First-principles data

We ran GFN1-xTB (tight binding) on zincblende BP (-1% strain applied along the [111] axis) and found that its volume is 11.9 Å³/atom. Experimentally, unstrained BP (F-43m) has a volume of 11.77 Å³/atom (diffraction). When cubic antiperovskite Sr₃NBi is calculated with HSE06@PBE, the calculated energy band gap is 1.13 eV. Experiment gives it a band gap of 0.89 eV (powder, diffuse reflectance). When In1 Na1 Se2 (space group R-3m) (external pressure of 1 GPa) is calculated with HSE06@PBE, the calculated energy band gap is 1.81 eV. We ran DFT-PBEsol on Ga1 In1 Se4 Tl2 (space group I-42m) and found that its calculated density is 7.184 g/cm^3, its mean NN distance is 2.683 Å, its unit-cell edge length a is 7.970 Å, its lattice constant c is 6.617 Å, its average nearest-neighbor distance around In (CN = 4) is 2.613 Å and its average nearest-neighbor distance around Ga (CN = 4) is 2.447 Å. When rocksalt NaCl (external pressure of 4 GPa) is calculated with DFT-PBE, the electron band mass is 0.39 m₀. When hexagonal LaCl3 (space group P63/m) is calculated with RPBE, the polycrystalline shear modulus in the Voigt-Reuss-Hill approximation is 13.71 GPa, the polycrystalline Young's modulus (Hill) is 35.48 GPa, the second-order elastic constant C11 is 39.41 GPa, the second-order elastic constant C12 is 16.39 GPa and the second-order elastic constant C13 is 25.05 GPa. We ran PET-OMAD-S (machine-learned potential) on Au1 Rh2 Sc3 (space group P-3m1) and found that its enthalpy of formation is -0.90 eV per atom. When Mg1 S3 Zn2 (space group I-4m2) is calculated with DFT-PBEsol (remark: without LO-TO splitting), the highest-frequency Γ mode without LO–TO splitting is 385 cm-1. We ran DFT (LDA) on Cu3Au-type Pt₃Zn and found that its density of electronic states g(E) within roughly 0.4 eV on either side of the Fermi level is 0.765 states/eV per atom. When cubic Mg₂Si (-0.8% isotropic strain within the (001) plane) is calculated with DFT-PBEsol, the bulk modulus is 60 GPa. Measurements on unstrained Mg2Si (Fm-3m) find a bulk modulus of 55 GPa (Voigt average from measured stiffnesses). When fluorite-type SrCl₂ (external pressure of 1.5 GPa) is calculated with GW (G0W0@LDA) (remark: doubtful: the step to a band edge, which was taken from another method's bands, may not hold here), the calculated energy band gap is 7.80 eV. In the lab, SrCl2 (Fm-3m) at ambient pressure shows a band gap of 7.5 eV. We ran DFT-PBEsol on Br4 K2 Pd1 (space group P4/mmm) (+3% axial strain along [001] at fixed cross-section) and found that its strain-induced change in total energy is 1.626 meV atom⁻¹ and its uniaxial tensile stress (negative in compression) is 0.566 GPa. When B1 ScS (+2.25% axial strain along [110] at fixed cross-section) is calculated with DFT-PBEsol, the density of electronic states g(E) within roughly 0.2 eV on either side of the Fermi level is 0.520 states/eV per atom, the mean carrier speed at the Fermi energy is 7.280 10⁵ m/s, the intraband plasma frequency ωp (isotropic average) is 6.631 eV, the (ρλ)_avg over directions is 8.643 10⁻¹⁶ Ω m², the strain-induced change in total energy is 4.996 meV atom⁻¹ and the uniaxial tensile stress (negative in compression) is 3.996 GPa. We ran DFT-PBEsol on Al1 Na1 Si1 (space group P4/nmm) (external pressure of 4 GPa) and found that its density of electronic states g(E) within roughly 0.2 eV on either side of the Fermi level is 0.154 states/eV per atom, its polycrystalline shear modulus in the Voigt-Reuss-Hill approximation is 24.13 GPa, its polycrystalline Young's modulus (Hill) is 63.85 GPa, its second-order elastic constant C11 is 89.04 GPa, its second-order elastic constant C12 is 65.57 GPa and its second-order elastic constant C13 is 33.67 GPa. When anatase TiO₂ (external pressure of 5 GPa) is calculated with GW (G0W0@PBE), the calculated min. direct gap is 3.994 eV. In the lab, TiO2 (anatase, I41/amd) at ambient pressure shows a smallest direct gap of 3.98 eV (experiment quoted from earlier work). We ran PET-OMAD-S (machine-learned potential) on Pd2 Si1 (space group Fm-3m) and found that its bulk modulus is 174 GPa. When InSc2N3 (space group P3m1) is calculated with DFT-PBEsol, the lowest optical phonon frequency at Γ (imaginary shown as negative) is 83.52 cm-1, the average lattice thermal conductivity at room temperature is 46.63 W/(m K), the lattice thermal conductivity perpendicular to the c axis at room temperature is 58.16 W/(m K), the κL,c(300 K) is 23.59 W/(m K) and the isotopically pure lattice thermal conductivity κ_pure at room temperature, averaged over x, y and z is 46.76 W/(m K). When antifluorite Na₂Te (external pressure of 6 GPa) is calculated with r2SCAN+D3(BJ), the calculated energy band gap is 3.28 eV. We ran SCAN on zincblende InP (space group F-43m) and found that its volume is 25.4 Å³/atom. When it is measured, the volume is 25.03 Å³/atom (diffraction). We ran PET-MAD-S 1.6 (machine-learned potential) on Al2 Cu1 Ti1 (space group P-6m2) and found that its polycrystalline shear modulus in the Voigt-Reuss-Hill approximation is 57.38 GPa, its polycrystalline Young's modulus (Hill) is 144.6 GPa, its second-order elastic constant C11 is 142.8 GPa, its second-order elastic constant C12 is 64.22 GPa, its second-order elastic constant C13 is 72.01 GPa and its second-order elastic constant C33 is 219.4 GPa. When ZrCu2In (space group Fm-3m) is calculated with DFT-PBEsol, the second-order elastic constant C44 is 78.78 GPa, the isotropic Poisson ratio (VRH) is 0.316, the polycrystalline longitudinal elastic wave velocity vl is 4.894 km/s, the transverse sound velocity vt of the polycrystalline aggregate is 2.538 km/s and the Debye temperature from elastic constants is 335.8 K. When NaCl-type SnAs is calculated with DFT-r2SCAN, the density of electronic states g(E) within roughly 0.2 eV on either side of the Fermi level is 0.307 states/eV per atom and the mean carrier speed at the Fermi energy is 15.12 10⁵ m/s. When rocksalt SrSe is calculated with LAK, the volume is 31.6 Å³/atom. As measured, SrSe (Fm-3m) has a volume of 30.23 Å³/atom (diffraction). When Rb1 S2 Y1 (space group R-3m) (+0.8% isotropic strain within the (0001) plane) is calculated with LDA (VWN), the calculated min. direct gap is 2.743 eV.